Computed values

Co2Ni3 (space group I4/mmm) by WC => N(E) within ~0.2 eV of EF 0.984 states/eV per atom, spin polarization near the Fermi level -70.16 %, largest local magnetic moment (spin contribution) 1.765 μ_B
Al3 Au3 Sc1 Zr2 (space group Amm2), at the lattice parameters of ScZr2Cu3Al3 by vdW-DF-cx => N(E) within ~0.2 eV of EF 0.387 states/eV per atom
Ba2CuO2F2 (space group I4/mmm) by r²SCAN => N(E) within ~0.2 eV of EF 0.106 states/eV per atom
Nb2AuC (space group P63/mmc), +3% biaxial strain in the (11-20) plane, other dimensions held by PBEsol => N(E) within ~0.2 eV of EF 0.541 states/eV per atom, energy relative to the unstrained structure 36.14 meV per atom, mean biaxial stress (tension positive) 12.46 GPa
ZrIr2Co (space group P4/mmm), -3.6% biaxial strain in the (100) plane, other dimensions held by WC (remark: doubtful: the average over energy may be far from the value at the Fermi level itself, and can even change the other way) => N(E) within ~0.2 eV of EF 0.818 states/eV per atom
L12 Mn3Ge (space group Pm-3m), biaxially strained by -0.8% in the (111) plane by PBEsol => N(E) within ~0.2 eV of EF 1.104 states/eV per atom, average electron speed at the Fermi level 1.873 10⁵ m/s, spin polarization near the Fermi level 63.85 %, largest local magnetic moment (spin contribution) 1.656 μ_B, energy relative to the unstrained structure 2.407 meV per atom, mean biaxial stress (tension positive) -3.945 GPa; vs expt.: unstrained Mn3Ge (Pm-3m): ordered moment 0.87 μB (powder, for Mn, saturation magnetisation per Mn)
Ba1 Ga5 Ir2 (space group Immm), applied [001]–[100] shear of +4.5% by LDA => N(E) within ~0.2 eV of EF 0.427 states/eV per atom
moncheite (PtTe2), biaxially strained by -2% in the (0001) plane by OFR2 => N(E) within ~0.2 eV of EF 0.425 states/eV per atom, average electron speed at the Fermi level 5.245 10⁵ m/s, energy relative to the unstrained structure 10.64 meV per atom, mean biaxial stress (tension positive) -3.481 GPa